| crystal | symmetry | case | method | remark | result | measured |
|---|---|---|---|---|---|---|
| Ge1 Lu2 O7 Si1 | Cm | - | DFT (r2SCAN) | - | mean interatomic distance between lutetium and its 6 nearest neighbouring atoms 2.234 angstrom | - |
| I2 O6 Zn1 | P3 | nanosheet, 2 layers | PBE+D3(BJ) | doubtful | mean nearest-neighbour (NN) spacing 1.866 angstrom; average interlayer spacing 4.655 angstrom | - |
| ordered ZnS₀.₅Se₀.₅ | P3m1 | neutral Oᵢ defect, 36-atom cell, from the pure elements | LAK | doubtful: it includes the strain energy of another functional's geometry | formation energy E_f -0.01 eV | - |
| C1 Ge1 Si1 Sn1 | R3m | neutral Ge_Si defect, under -2% of biaxial strain in the (0001) plane (on the ordered crystal's own axes), 28-atom cell, from the pure elements | optB88-vdW | doubtful: it includes the strain energy of another functional's geometry | formation energy E_f 0.55 eV | - |
| Pb2TeS | P4/mmm | - | hybrid DFT (HSE06) | doubtful: the step to a band edge, which was taken from another method's bands, may not hold here | calculated energy band gap 0.00 eV | - |
| ordered PbS₀.₅Se₀.₅ (110) surface | P4mm | 9.2 Å film | DFT (PBE) | - | calculated lowest direct bandgap 0.919 eV | bulk PbS0.5Se0.5 (alloy, Fm-3m): band gap = 0.33 eV (300 K) |
| Si5GeN8 | I-4 | In substituting for Si (site 2 of 2), 20% In | HSEsol | - | calculated maximum bandgap in the neighbourhood of the Fermi energy 3.125 eV; calculated E_gap (HOMO-LUMO) 0.000 eV; net spin magnetization integrated over the cell 1 Bohr magnetons; largest on-site spin moment 0.118 Bohr magnetons | - |
| TiP2O7 | P21 | - | DFT (r2SCAN) | - | formation energy per atom -2.68 eV/atom | - |